Computed values

Formula, Symmetry, measured, Functional, Volume [A^3/atom]
cubic RbBH4, F-43m, -, r2SCAN meta-GGA, 13.9
LiBeSb, F-43m, LiBeSb (P63mc): volume 16.78 Å³/atom (diffraction), r2SCAN meta-GGA, 18.3
orthorhombic La2Hf3O9, "Pmma, no. 51", -, r2SCAN meta-GGA, 14.3
orthorhombic TlPbOF, "Pmc2_1, no. 26", -, r2SCAN+rVV10, 20.0
cubic NbRu2Be, "Fm-3m, no. 225", -, DFT (PBE), 13.7
orthorhombic CsAlCl4, "Pnma, no. 62", volume 32.35 Å³/atom (diffraction), r2SCAN+rVV10, 31.1
tetragonal Co2InP2, "I4/mmm, no. 139", -, DFT (PBEsol), 16.2
Mo2Ru5BeB2, P4/mbm, -, r2SCAN meta-GGA, 11.8